Simulation summary

formula & space group & system & method & cell volume per atom [Å^3/atom] & experiment \\
\hline
Rb2Pd3S4 & Fmmm & - & CHGNet 0.3.0 (machine-learned potential) & 26.2 & - \\
orthorhombic molybdenum digermanide & - & - & DFT-PBE & 16.0 & volume = 15.65 Å³/atom (diffraction) \\
Hf2Mo3N5 & I4/mmm & - & DFT-PBEsol & 10.5 & - \\
tin & P63/mmc & - & rSCAN & 35.4 & Sn (I41/amd): volume = 27.05 Å³/atom (diffraction) \\
MgSnO2 & P4mm & - & rev-vdW-DF2 & 18.0 & - \\
indium disilicate & C2/m & P = 6 GPa & rSCAN & 11.6 & In2Si2O7 (C2/m) at ambient pressure: volume = 11.89 Å³/atom (300 K, diffraction) \\
rhombohedral KNbO3 & R3m & - & DFT-PBEsol & 12.8 & KNbO3 (P4mm): volume = 12.98 Å³/atom (diffraction) \\
CoPdSi2 & P21 & biaxial ε_∥ = +2%, (100) plane & DFT-r2SCAN & 12.4 & - \\
Ti4InAlO2 & P-6m2 & biaxial ε_∥ = +0.8%, (10-10) plane & DFT-PBE & 13.9 & - \\
rhombohedral Ba2BiTaO6 & - & - & MACE-MPA-0+D3(BJ) (machine-learned potential) & 16.0 & - \\
Sc2AlN3 & P-3m1 & +1.6% [0001] uniaxial strain & DFT-PBE & 10.6 & - \\
AgB3P3 & Pm & - & DFT-PBE & 16.9 & - \\
CaMn2Ge2 & I4/mmm & - & MACE-MPA-0 (machine-learned potential) & 17.5 & volume = 18.92 Å³/atom (diffraction) \\
strontium cerate & P3m1 & biaxial ε_∥ = -3%, (0001) plane & PBE+U & 15.3 & - \\
Ir3AgCu4Al8 & Cm & biaxial ε_∥ = -1%, (100) plane & DFT-PBE & 15.0 & - \\
Na4CoAl2O6 & Pnnm & - & PBE+U & 15.2 & - \\
Ga2AlN2Sb & P3m1 & - & DFT-PBEsol & 15.7 & - \\
ZnCdNi4O8 & F-43m & - & DFT-PBEsol & 10.3 & - \\
CuSbPCl & P3m1 & - & PET-MAD-S 1.6+D3(BJ) (machine-learned potential) & 20.8 & - \\
tungsten mononitride & P63mc & biaxial ε_∥ = -2.4%, (0001) plane & DFT-PBEsol & 11.2 & unstrained WN (P-6m2): volume = 10.23 Å³/atom (diffraction) \\
TaPtSe4 & P2/m & at 1 GPa & optB88-vdW & 22.9 & - \\
Li3Pb & Fm-3m & - & DFT-PBE & 18.8 & volume = 18.69 Å³/atom (diffraction) \\
tetragonal indium monotelluride & - & - & PET-OMat-S (machine-learned potential) & 33.8 & InTe (Fm-3m): volume = 29.22 Å³/atom (diffraction) \\
La & Im-3m & - & CHGNet 0.3.0 (machine-learned potential) & 37.5 & La (Fm-3m): volume = 37.03 Å³/atom (diffraction) \\